First-principles data

| crystal | space group | case | measured | functional | remark | result |
|---|---|---|---|---|---|---|
| Ag<sub>2</sub>UO<sub>4</sub> | I4/mmm | - | - | rVV10+U | - | lowest optical phonon at the zone centre (negative if imaginary) 41.48 cm⁻¹ |
| Cr<sub>4</sub>AgHgSe<sub>8</sub> | F-43m | spins parallel | - | HISS | - | magnetic moment 0.81 μB per atom |
| cubic TiS2 | Fd-3m | -1% biaxial strain in the (110) plane | unstrained TiS2 (C2/m): volume 39.12 Å³/atom (diffraction) | DFT-LDA | - | volume 17.7 Å³ per atom |
| nickel germanate | Fd-3m | at 2.5 GPa | - | r²SCAN | - | magnetic moment 0.57 μB per atom |
| CoNiGeSi | Pm | -1% biaxial strain in the (001) plane | - | GGA-PBEsol | - | volume 12.1 Å³ per atom |
| ScPt<sub>2</sub>Zn | P4/mmm | - | - | GGA-PBEsol | - | lattice constant a 3.308 Å; lattice constant c 5.709 Å; density 13.30 g/cm³; mean distance to the nearest neighbour 2.725 Å |
| In<sub>2</sub>Te | Cmcm | at 4 GPa | - | r²SCAN | - | longest distance from In to its first shell of neighbours 3.077 Å; change in volume -9.663 % |
| NbSn<sub>4</sub>S<sub>8</sub>Se<sub>2</sub> | P3m1 | - | - | HSE | doubtful: it includes the strain energy of another functional's geometry | formation energy -0.50 eV per atom |
| C<sub>16</sub>H<sub>4</sub>F<sub>10</sub>N<sub>4</sub> | P-1 | at 1 GPa | - | r²SCAN+rVV10 | doubtful | hole mass (harmonic mean over directions) 2.280 m_e |
| CsSrH3 | Pm-3m | -1% uniaxial strain along [001] | - | PET-OMat-S (machine-learned potential) | - | lowest optical phonon at the zone centre (negative if imaginary) 56.46 cm⁻¹ |
| NaAgTlPO4 | I-4 | - | - | HSE | - | formation energy -1.70 eV per atom |
| TlPbI3 | Cmcm | +3.6% biaxial strain in the (001) plane | - | PET-MAD-S 1.6 (machine-learned potential) | - | energy relative to the unstrained cell 8.785 meV/atom; mean in-plane stress, positive in tension 0.890 GPa |
| PdSBr | C2/m | +1.5% biaxial strain in the (001) plane | - | GW (G0W0 from PBE) | - | theoretical band gap 1.36 eV |
| SrYCuS<sub>2</sub>Se | Cmcm | - | - | WC | - | electron effective mass 0.73 electron masses |
| AuCd-type MoPt | - | -0.5% uniaxial strain along [100] | - | PET-MAD-S 1.6 (machine-learned potential) | - | energy relative to the unstrained cell 0.546 meV/atom; uniaxial stress, positive in tension -2.309 GPa |
| ordered Cd<sub>0.6</sub>Zn<sub>0.4</sub>Te | Cm | - | Cd0.6Zn0.4Te (alloy, F-43m): band gap 1.84 eV (film, 4.5 K, exciton photoluminescence plus binding energy) | r²SCAN | - | theoretical band gap 1.31 eV |